Compound  Symmetry  System  Functional  Remark  Result  measured
Zr4C2NO  R-3m  -  PBEsol  -  near-Fermi-level density of states (DOS, window half-width ≈ 0.2 eV) 0.328 states/eV per atom  -
RuCo₃Ni₃  R3m  -  r2SCAN  -  near-Fermi-level density of states (DOS, window half-width ≈ 0.2 eV) 1.123 states/eV per atom; spin polarization near E_F -54.83 %; maximum site-projected spin moment 1.999 Bohr magnetons  -
B19 TiAu  -  -  OFR2  -  near-Fermi-level density of states (DOS, window half-width ≈ 0.2 eV) 0.716 states/eV per atom; average band velocity magnitude at E_F 3.518 10⁵ m/s; spin polarization near E_F 34.07 %; maximum site-projected spin moment 0.749 Bohr magnetons  ordered moment = 0.15 μB (for Ti, at 2 K, by neutron diffraction, on a polycrystal)
eta-AuSn₄  Ccce  -  HSE06  doubtful: the k-mesh, or the interpolation on it, may be too coarse  near-Fermi-level density of states (DOS, window half-width ≈ 0.2 eV) 0.361 states/eV per atom  -
ZrFeCo4  F-43m  -3.6% biaxial strain in the (001) plane, other dimensions held  PBEsol  -  near-Fermi-level density of states (DOS, window half-width ≈ 0.2 eV) 1.117 states/eV per atom; spin polarization near E_F -53.22 %; maximum site-projected spin moment 2.682 Bohr magnetons; MCA energy (positive for easy-axis anisotropy) 0.012 meV/atom; magnetocrystalline anisotropy constant K (K > 0 for an easy axis) 0.173 MJ/m³; atomic orbital magnetic moment (most magnetic element) 0.067 Bohr magnetons  -
1T-vanadium diselenide  -  at a pressure of 0.5 GPa  LDA  -  near-Fermi-level density of states (DOS, window half-width ≈ 0.2 eV) 0.746 states/eV per atom; average band velocity magnitude at E_F 3.261 10⁵ m/s; maximum site-projected spin moment 0.000 Bohr magnetons  -
Heusler MnCo2Sb  Fm-3m  -  PBEsol  -  near-Fermi-level density of states (DOS, window half-width ≈ 0.2 eV) 0.745 states/eV per atom; average band velocity magnitude at E_F 2.685 10⁵ m/s; spin polarization near E_F -41.84 %; maximum site-projected spin moment 3.410 Bohr magnetons; MCA energy (positive for easy-axis anisotropy) 0.000 meV/atom; magnetocrystalline anisotropy constant K (K > 0 for an easy axis) 0.000 MJ/m³  -
HfVRuNi  P4mm  -  TASK  -  near-Fermi-level density of states (DOS, window half-width ≈ 0.2 eV) 0.904 states/eV per atom; average band velocity magnitude at E_F 2.494 10⁵ m/s  -
rutile niobium dioxide  -  -  LDA (VWN)  -  near-Fermi-level density of states (DOS, window half-width ≈ 0.2 eV) 0.497 states/eV per atom  -
CoVO₄  Cmmm  biaxially strained by -1% in the (100) plane  r2SCAN  -  near-Fermi-level density of states (DOS, window half-width ≈ 0.2 eV) 0.355 states/eV per atom; strain energy E_s 4.029 meV/atom; average of the two in-plane principal stresses (tension taken as positive) -6.862 GPa  -
Ta₂ZrS₂Se₄  P3m1  -  LDA  -  near-Fermi-level density of states (DOS, window half-width ≈ 0.2 eV) 0.612 states/eV per atom  -
Sc2YB2N5  R3m  at 1.5 GPa  optB88-vdW  -  near-Fermi-level density of states (DOS, window half-width ≈ 0.2 eV) 0.470 states/eV per atom  -
TiGaBr6  R-3  -  PBEsol  -  near-Fermi-level density of states (DOS, window half-width ≈ 0.2 eV) 0.308 states/eV per atom; G_Hill 19.96 GPa; isotropic Young's modulus in the Voigt–Reuss–Hill (VRH) scheme 47.71 GPa; elastic stiffness coefficient c11 45.92 GPa; elastic stiffness coefficient c12 7.79 GPa; elastic stiffness coefficient c13 17.89 GPa  -
hexagonal palladium monotelluride  -  -  r²SCAN+SOC  -  near-Fermi-level density of states (DOS, window half-width ≈ 0.2 eV) 0.492 states/eV per atom; average band velocity magnitude at E_F 5.519 10⁵ m/s  -
MgPtGa  P6̄m2  -  SCAN+rVV10  -  near-Fermi-level density of states (DOS, window half-width ≈ 0.2 eV) 0.304 states/eV per atom; average band velocity magnitude at E_F 7.771 10⁵ m/s; total energy with respect to the I4mm structure -55.61 meV/atom  -
MgAu₂Ga  Fm3̄m  -  r²SCAN+D4  -  near-Fermi-level density of states (DOS, window half-width ≈ 0.2 eV) 0.266 states/eV per atom; average band velocity magnitude at E_F 11.98 10⁵ m/s  -
NaHg₂LaP₂  P3̄m1  -  r²SCAN+D3(BJ)  -  near-Fermi-level density of states (DOS, window half-width ≈ 0.2 eV) 0.289 states/eV per atom  -
In₂Ga₃N₄Sb  R3m  -  PBEsol  -  near-Fermi-level density of states (DOS, window half-width ≈ 0.2 eV) 0.101 states/eV per atom  -
V₂TeSe₆  C2/m  -  rev-vdW-DF2  -  near-Fermi-level density of states (DOS, window half-width ≈ 0.2 eV) 0.600 states/eV per atom; spin polarization near E_F 12.56 %; maximum site-projected spin moment 0.608 Bohr magnetons  -
epsilon-plutonium  Im3̄m  -  HISS  not the ground state  near-Fermi-level density of states (DOS, window half-width ≈ 0.2 eV) 1.455 states/eV per atom; spin polarization near E_F 63.38 %; maximum site-projected spin moment 5.242 Bohr magnetons  -
Sn3C2Si3  P3m1  -  PBEsol  -  near-Fermi-level density of states (DOS, window half-width ≈ 0.2 eV) 0.323 states/eV per atom  -
1T-Nb2CS2  P-3m1  -  mBEEF  -  near-Fermi-level density of states (DOS, window half-width ≈ 0.2 eV) 0.292 states/eV per atom  -
CdGe₃C₂  P3m1  -  HSE06  -  near-Fermi-level density of states (DOS, window half-width ≈ 0.2 eV) 0.210 states/eV per atom  -
fluorite-type nickel disilicide  -  biaxially strained by -1.5% in the (001) plane  rSCAN  -  near-Fermi-level density of states (DOS, window half-width ≈ 0.2 eV) 0.269 states/eV per atom; average band velocity magnitude at E_F 7.062 10⁵ m/s  -